We ran vdW-DF3-opt2 on SiS2-type BeBr₂ and found that its calculated minimum direct band gap is 5.20 eV. We ran DFT-PBEsol on AlV4S8 in F-43m and found that its mean atomic volume is 17 A^3/atom. We ran hybrid DFT (HSE06) on L12 FePd₃ and found that its mean atomic volume is 14 A^3/atom. When Na2Ti2Sb2O in I4/mmm is calculated with vdW-DF3-opt2, the μ_spin(Ti) is 0.00 Bohr magnetons. When monoclinic Ti₃O₅(OH)₂ in C2/m is calculated with DFT-PBEsol, the cell parameter a is 15.955 Å, the cell parameter along the b axis is 3.736 Å, the lattice parameter c is 9.377 Å and the crystallographic angle β is 99.57 °. When Cu3SbSe4 in I-42m (on the r2SCAN structure) is calculated with hybrid DFT (HSE06), the calculated energy band gap is 0.0 eV. Experimentally, it has a band gap of 0.31 eV. We ran DFT (LDA) on L12 FePt3 in Pm-3m and found that its μ_spin(Fe) is 3.10 Bohr magnetons and its μ_spin(Pt) is 0.00 Bohr magnetons. As measured, it has an ordered moment of 3.3 μB (Cu3Au type, for Fe, 0 K, saturation moment). When CsGeI3 in R3m is calculated with DFT-PBEsol, the mean atomic volume is 41 A^3/atom. When it is measured, the volume is 42.79 Å³/atom (293 K, diffraction). When Cs2CdGe3Se8 in P212121 is calculated with HSE06+D3, the cell parameter a is 7.639 Å, the cell parameter along the b axis is 12.283 Å and the lattice parameter c is 17.646 Å. As measured, it has a = 7.705, b = 12.682, c = 17.821 Å (293 K, diffraction, on the paper's own axes). When cubic Cs₂KMnF₆ is calculated with hybrid DFT (HSE06), the calculated energy band gap is 3.7 eV. We ran revPBE+D3 on α-GeSe in Pnma (remark: D3 may have made this false) and found that its static dielectric constant ε0 is 26. When cubic UO in Fm3̄m is calculated with DFT-PBE, the net magnetization is 0.9 Bohr magnetons per atom.